Crystal & Space group & System & Functional & Remark & Result & measured \\
\hline
Ge2MgPdSr (100) & I-4m2 & slab thickness = 6.4 Å & r2SCAN & - & surface energy 1.1 J/m2 & - \\
O2Si & I-42d & substitutional Sb on the Si site (Sb_{Si}), 1/16 substitution & DD-RSH-CAM & doubtful & calculated widest gap near the Fermi level 4.564 eV & undoped O2Si (amorphous, fused silica): band gap 9.0 eV (298 K) \\
MgSr2Zn (110) & Fm-3m & slab thickness = 5.6 Å & r²SCAN+D3(BJ)-ATM & doubtful & density of states within about 0.2 eV of the Fermi level 0.710 states/eV per atom & - \\
Pd5SiSn & P4/mmm & - & r2SCAN & - & lattice constant a 3.974 Å; lattice constant c 6.937 Å & a = 3.95, c = 6.959 Å (cell quoted from ICSD entry 649621) \\
Mg2Pt5Sb & Pbam & neutral interstitial He (He_{i}), 32 atoms/cell & BEEF-vdW & - & density of states within about 0.4 eV of the Fermi level 0.351 states/eV per atom & - \\
Cu2GaPt9 & P4/mmm & neutral Cu monovacancy (V_{Cu}), 48 atoms/cell & PBEsol & - & density of states within about 0.4 eV of the Fermi level 0.812 states/eV per atom & - \\
Hf2S8SnV & P2/m & - & HISS & - & magnetic moment 0.1 μB/atom & - \\
AsCeORu & P4/nmm & - & r2SCAN & - & formation energy -2.1 eV/atom & - \\
cubic Laves phase Mg2Th & - & neutral Mg-on-Th antisite defect (Mg_{Th}), 24 atoms/cell & r²SCAN+SOC & - & density of states within about 0.4 eV of the Fermi level 0.883 states/eV per atom & - \\
AuPd4Sn (110) & C2/m & slab thickness = 3.6 Å & PBEsol & - & work function 4.8 eV & - \\
Sc2S2Te & Immm & - & EV93 & - & electron effective mass 0.86 m_e & - \\
Cu5Sc4Zr & P4/mmm & neutral Sc-on-Zr antisite defect (Sc_{Zr}), 40-atom supercell, referenced to the pure elements & r2SCAN & - & formation energy -0.4 eV & - \\